First-principles data

Q: What does optB88-vdW give for trogtalite (cobalt diselenide)?
A: The spin moment of Co is 0.00 μB.

Task: estimate the PBE0 result for MnNb2O6 (Pbcn).
Answer: static dielectric constant 23
When it is measured, the static permittivity is 20.9 (ceramic, at 6.8 GHz).

Q: What does r2SCAN give for rock-salt lead monoselenide (Fm-3m)?
A: The bulk modulus is 52 GPa.
Measurements on it find a bulk modulus of 47.9 GPa (rock salt, 298 K, high-pressure neutron powder diffraction).

Task: estimate the r2SCAN, corrected for spin-orbit coupling result for CeOs4P12 (Im-3).
Answer: theoretical band gap 0.1 eV
When it is measured, the optical gap is 0.3 eV (filled skutterudite, optical).

Q: What does r2SCAN give for α-TiAu?
A: The volume is 17 Å³ per atom.
Experimentally, TiAu (Pm-3m) has a volume of 17.23 Å³/atom (diffraction).

Task: estimate the HSE06 result for pyrochlore ytterbium dititanate.
Answer: lattice constant a 10.002 Å
As measured, it has a = 10.03 Å (pyrochlore).

Task: estimate the rev-vdW-DF2 result for B1 lanthanum monoselenide.
Answer: volume 28 Å³ per atom
Measurements on it find a volume of 27.82 Å³/atom (diffraction).

Q: What does SCAN give for LiI (lithium iodide) (Fm-3m)?
A: The volume is 27 Å³ per atom.
Experimentally, it has a volume of 27.00 Å³/atom (diffraction).